Formula & Symmetry & System & Method & Remark & Result & observed \\
\hline
monoclinic SnHfSSe3 & Pm & on the lattice of SnTiSSe3 & rev-vdW-DF2 & - & electronic DOS in a window of about ±0.2 eV centered on the Fermi energy 0.223 states/eV per atom & - \\
trigonal LaScH2ClI3 & P3m1 & - & r2SCAN+D3(BJ) & - & formation enthalpy -1.6 eV/atom & - \\
orthorhombic Mg2TiSiN4 & Pmn2_1 & - & HSE06 & - & formation enthalpy -1.3 eV/atom & - \\
Al2Ti2O7 & C2/c & - & SevenNet-l3i5 (machine-learned potential) & doubtful: it relaxed to a cell whose proportions differ from the given one's by over 8%; without LO-TO splitting & highest optical phonon frequency at Γ 933 1/cm & - \\
cubic MgCo2Si & Fm-3m & - & LDA & - & volume per atom 11 Å^3/atom & - \\
tetragonal RbLiZnS2 & I-4m2 & - & AM05 & - & volume per atom 21 Å^3/atom & - \\
Cu3Au-type PdCu3 & - & -0.75% uniaxial strain along [110] & OFR2 & - & volume per atom 12 Å^3/atom & unstrained PdCu3 (Pm-3m): volume = 12.56 Å³/atom (diffraction) \\
trigonal Co2AgCuAl6 & P3m1 & at 6 GPa & r2SCAN-L & - & volume per atom 14 Å^3/atom & - \\
tetragonal ZrTa2C3 & I4/mmm & -1.2% uniaxial strain along [100] & PBEsol & - & electronic DOS in a window of about ±0.2 eV centered on the Fermi energy 0.298 states/eV per atom; strain energy per atom 2.471 meV atom⁻¹; uniaxial stress (tension positive) -5.838 GPa & - \\
orthorhombic Co4AgCu & Amm2 & - & HISS & - & magnetization M 1.3 μ_B/atom & - \\
tetragonal AlW4 & I4/m & - & PET-OMat-S (machine-learned potential) & - & volume per atom 16 Å^3/atom & - \\
tetragonal Y5AuIn4 & P4/mmm & - & PET-OMat-S (machine-learned potential) & - & formation enthalpy -0.6 eV/atom & - \\
trigonal WMo2O8 & P-3m1 & - & LDA & doubtful: it includes the strain energy of another functional's geometry & formation enthalpy -2.2 eV/atom & - \\
Sc2TiZnN & P4/mmm & -3% uniaxial strain along [001] & MS-B86bl & - & volume per atom 16 Å^3/atom & - \\
monoclinic WAlO4 & C2/m & -1.2% biaxial strain in the (001) plane & v2-sregTM & doubtful & conduction-band effective mass 3.30 m0 & - \\
cubic ScAgCu4 & F-43m & - & PBEsol & - & Poisson's ratio (Voigt–Reuss–Hill average) 0.339; polycrystalline P-wave velocity 4.954 km s⁻¹; aggregate shear-wave velocity VS 2.446 km s⁻¹; ΘD (elastic) 342.4 K & - \\